According to PBE+D3(BJ), SnSSe in P-3m1, no. 164 (-1.6% (0001) biaxial strain) has a lattice parameter a of 3.695 Å, a c of 11.99 Å, a D_calc of 5.381 g/cm3, a mean distance to the closest neighbouring atom of 2.625 Å, a minimum first-shell coordination distance d_min of Se of 2.688 Å and a distance from Se to its farthest first-shell neighbor of 2.688 Å. In experiments on unstrained SnSSe (CdI2 type (C6), P-3m1), a = 3.716 Å.

At the DFT-PBE level, InCoNi in P63/mmc, no. 194 (at 8 GPa) shows a lattice parameter a of 4.271 Å, a c of 5.082 Å, a D_calc of 9.615 g/cm3, a mean distance to the closest neighbouring atom of 2.491 Å, a minimum first-shell coordination distance d_min of In of 2.466 Å and a distance from In to its farthest first-shell neighbor of 2.774 Å.

At the DFT (LDA) level, NiFe7 in C2/m, no. 12 (-2% (001) biaxial strain) shows a lattice parameter a of 8.929 Å, a unit-cell edge length b of 7.642 Å, a c of 2.403 Å, a D_calc of 9.227 g/cm3, a mean distance to the closest neighbouring atom of 2.335 Å and a minimum first-shell coordination distance d_min of Ni of 2.361 Å.

At the DFT-PBEsol level, MoNbAs2 in Pmm2, no. 25 (+3% (010) biaxial strain) shows a lattice parameter a of 3.449 Å, a unit-cell edge length b of 3.309 Å, a c of 5.977 Å, a D_calc of 8.246 g/cm3, a mean distance to the closest neighbouring atom of 2.580 Å and a minimum first-shell coordination distance d_min of Mo of 2.571 Å.

At the DFT-PBEsol level, Ga5P2AsSb2 in Cm, no. 8 (under uniaxial strain of -3% in the [001] direction) shows a lattice parameter a of 13.44 Å, a unit-cell edge length b of 4.095 Å, a c of 9.643 Å, a D_calc of 5.201 g/cm3, a mean distance to the closest neighbouring atom of 2.413 Å and a minimum first-shell coordination distance d_min of Ga of 2.334 Å.

According to r²SCAN+rVV10, CdCl2-type NiCl2 in R-3m (-2% biaxial strain in the (0001) plane) has a lattice parameter a of 3.376 Å, a c of 17.32 Å, a D_calc of 3.777 g/cm3, a mean distance to the closest neighbouring atom of 2.369 Å, a minimum first-shell coordination distance d_min of Ni of 2.369 Å and a distance from Ni to its farthest first-shell neighbor of 2.369 Å. Measurements on unstrained NiCl2 (R-3m) find a = 3.465, c = 17.304 Å (single crystal, single-crystal X-ray diffraction) and a density of 3.54 g/cm³.

At the rVV10 level, SnPbGe2Se4 in Pm (+1.5% biaxial strain in the (001) plane) shows a lattice parameter a of 4.591 Å, a unit-cell edge length b of 4.211 Å, a c of 11.57 Å, a D_calc of 5.841 g/cm3, a mean distance to the closest neighbouring atom of 2.728 Å and a minimum first-shell coordination distance d_min of Se of 2.581 Å.

According to DFT-PBEsol, Mo2W3Si10 in C2/m, no. 12 has a lattice parameter a of 12.38 Å, a unit-cell edge length b of 3.200 Å, a c of 10.10 Å, a D_calc of 8.498 g/cm3, a mean distance to the closest neighbouring atom of 2.591 Å and a β (conventional cell) of 90.13 °.

According to DFT (r2SCAN), InRhLi2 in F-43m, no. 216 (at 5 GPa) has a lattice parameter a of 6.148 Å, a D_calc of 6.619 g/cm3, a mean distance to the closest neighbouring atom of 2.662 Å and a Rh-site bond length averaged over the 8 nearest neighbours of 2.662 Å.

At the DFT-PBE level, AgKBrI in R3m, no. 160 (at 1 GPa) shows a lattice parameter a of 4.526 Å, a c of 21.75 Å, a D_calc of 4.569 g/cm3, a mean distance to the closest neighbouring atom of 3.063 Å, a minimum first-shell coordination distance d_min of I of 2.987 Å and a distance from I to its farthest first-shell neighbor of 2.987 Å.

At the DFT-PBEsol level, Hg2CdTe3 in P3m1, no. 156 shows a lattice parameter a of 4.606 Å, a c of 11.26 Å, a D_calc of 7.194 g/cm3 and a mean distance to the closest neighbouring atom of 2.817 Å.

At the PBE+U level, Cr2IrBa3O9 in P63/mmc, no. 194 shows a lattice parameter a of 5.763 Å and a c of 14.11 Å.

According to DFT-PBE, Hf2SrBaO6 in P4/mmm, no. 123 (+1.6% (001) biaxial strain) has a lattice parameter a of 4.252 Å, a c of 8.311 Å, a D_calc of 7.493 g/cm3, a mean distance to the closest neighbouring atom of 2.271 Å, a minimum first-shell coordination distance d_min of O of 2.053 Å and a distance from O to its farthest first-shell neighbor of 2.126 Å.

According to DFT-PBEsol, Ti3SrBa2O9 in P4mm, no. 99 has a lattice parameter a of 3.940 Å, a c of 12.01 Å, a D_calc of 5.789 g/cm3, a mean distance to the closest neighbouring atom of 2.080 Å, a minimum first-shell coordination distance d_min of Ba of 2.783 Å and a distance from Ba to its farthest first-shell neighbor of 2.898 Å.

According to DFT (r2SCAN), Rh5B4 in P63/mmc, no. 194 (at 5 GPa) has a lattice parameter a of 3.307 Å, a c of 20.13 Å, a D_calc of 9.715 g/cm3, a mean distance to the closest neighbouring atom of 2.116 Å, a minimum first-shell coordination distance d_min of Rh of 2.064 Å and a distance from Rh to its farthest first-shell neighbor of 2.274 Å. Experimentally, Rh5B4 (hexagonal, P63/mmc) at ambient pressure has a = 3.306, c = 20.394 Å and a density of 9.6 g/cm³ (theoretical density).

According to DFT-PBEsol, KLaTi2O6 in P4/mmm has a lattice parameter a of 3.887 Å, a c of 7.804 Å, a D_calc of 5.208 g/cm3, a mean distance to the closest neighbouring atom of 2.092 Å, a minimum first-shell coordination distance d_min of La of 2.638 Å and a distance from La to its farthest first-shell neighbor of 2.748 Å.